Computed values

We ran DFT-HSE06 on tetragonal La<sub>2</sub>MgN<sub>2</sub>Cl<sub>2</sub> (I4/mmm) and found that its computed minimum direct band gap is 2.11 eV and its computed band-gap energy (incl. SOC) is 1.52 eV.

We ran DFT-HSE06 on TiIrCuSn (F-43m) and found that its computed minimum direct band gap is 1.48 eV, its computed band-gap energy (incl. SOC) is 0.86 eV and its computed minimum direct band gap with spin-orbit coupling is 1.44 eV.

When cubic Ra<sub>2</sub>CdPoO<sub>6</sub> (Fm-3m) is calculated with DFT-HSE06, the computed minimum direct band gap is 0.78 eV, the computed band-gap energy (incl. SOC) is 0.79 eV and the computed minimum direct band gap with spin-orbit coupling is 0.79 eV.

When Cs4Rb2SbAs (P-6m2) is calculated with DFT-HSE06, the computed minimum direct band gap is 0.81 eV, the computed band-gap energy (incl. SOC) is 0.53 eV and the computed minimum direct band gap with spin-orbit coupling is 0.67 eV.

We ran DFT-HSE06 on tetragonal Cs<sub>2</sub>OsO<sub>2</sub>Br<sub>4</sub> (I4/mmm) and found that its computed minimum direct band gap is 2.81 eV, its computed band-gap energy (incl. SOC) is 2.80 eV and its computed minimum direct band gap with spin-orbit coupling is 2.80 eV.

In the lab, BaNb2O6 (C2221) shows a band gap of 3.77 eV (powder, diffuse reflectance) and a band gap of 3.84 eV (powder, diffuse reflectance). When orthorhombic BaNb<sub>2</sub>O<sub>6</sub> (barium niobium oxide) (Pmma) is calculated with GW (G₀W₀@r2SCAN), the computed minimum direct band gap is 4.04 eV, the Z factor at the valence band edge is 0.73, the quasiparticle weight at the conduction band minimum is 0.79, the computed band-gap energy (incl. SOC) is 3.42 eV and the computed minimum direct band gap with spin-orbit coupling is 4.04 eV.

We ran DFT-HSE06 on Pa2U2Se7 (Imm2) and found that its computed minimum direct band gap is 0.27 eV.

We ran DFT-HSE06 on monoclinic Tl<sub>3</sub>TeCl<sub>7</sub> (Cm) and found that its computed minimum direct band gap is 2.97 eV, its computed band-gap energy (incl. SOC) is 2.84 eV and its computed minimum direct band gap with spin-orbit coupling is 2.85 eV.

Experiment gives K4Ge(P2S6)2 (monoclinic) a band gap of 3.0 eV (single crystal). When K4Ge(P2S6)2 (C2/c) is calculated with DFT-HSE06, the computed minimum direct band gap is 3.22 eV and the computed band-gap energy (incl. SOC) is 3.16 eV.

When trigonal RbYZnCl<sub>6</sub> (rubidium yttrium zinc chloride) (P-31c) is calculated with DFT-HSE06, the computed minimum direct band gap is 5.94 eV and the computed band-gap energy (incl. SOC) is 5.92 eV.

When Mg4GeSe6 (Cc) is calculated with DFT-HSE06, the computed minimum direct band gap is 2.04 eV and the computed band-gap energy (incl. SOC) is 2.02 eV.

When orthorhombic BaSrPdF<sub>6</sub> (barium strontium palladium fluoride) (Aea2) is calculated with DFT-r2SCAN, the computed minimum direct band gap is 2.10 eV.

We ran DFT-HSE06 on rhombohedral YInSeS (R3m) and found that its computed minimum direct band gap is 2.62 eV and its computed band-gap energy (incl. SOC) is 1.40 eV.

We ran DFT-HSE06 on rhombohedral CsBiSeS (R3m) and found that its computed minimum direct band gap is 2.14 eV, its computed band-gap energy (incl. SOC) is 1.26 eV and its computed minimum direct band gap with spin-orbit coupling is 1.60 eV.

When rhombohedral Cs<sub>2</sub>Rb<sub>2</sub>CdP<sub>2</sub> (cesium rubidium cadmium phosphide) (R-3m) is calculated with r2SCAN+rVV10, the computed minimum direct band gap is 1.16 eV.

When trigonal CdPdTeO<sub>6</sub> (P-31c) is calculated with DFT-HSE06, the computed minimum direct band gap is 3.38 eV, the computed band-gap energy (incl. SOC) is 3.33 eV and the computed minimum direct band gap with spin-orbit coupling is 3.38 eV.